First-principles data

| Compound | Space group | Case | Functional | Result | experiment |
|---|---|---|---|---|---|
| GaB2N2P | #119 | (110) plane strained biaxially by -1% | PBEsol | energy relative to the unstrained structure 2.649 meV/atom; mean in-plane stress σ∥ (positive = tensile) -4.428 GPa | - |
| RhYS | #216 | - | RPA@r2SCAN | E_form -1.10 eV/atom | - |
| Ba2MgCdZn2Se6 | C2/m | +0.8% biaxial strain in the (010) plane | PBEsol | wavenumber of the lowest-lying optical phonon at the Brillouin zone centre (negative if imaginary) 36.60 cm^-1; ε∞ (isotropic average) 7.027; static refractive index n(0) averaged over directions 2.651 | - |
| Sr4TeSI2 | #10 | - | LDA | density of electronic states g(E) within roughly 0.2 eV on either side of the Fermi level 0.536 states/eV per atom | - |
| ordered AlGe0.5Si0.5 | #8 | - | LDA | density of electronic states g(E) within roughly 0.2 eV on either side of the Fermi level 0.423 states/eV per atom | - |
| Sn3Co2Mn | #65 | (100) plane strained biaxially by +1% | PBEsol | magnetic moment 0.52 μB per atom | - |
| CuAgZr | #187 | - | MS-PBEl | calculated energy band gap 0.00 eV | - |
| SiC (silicon carbide) | #44 | - | CHGNet 0.3.0 (machine-learned potential) | volume 10.9 Å^3/atom | SiC (R3m): volume = 10.36 Å³/atom (diffraction) |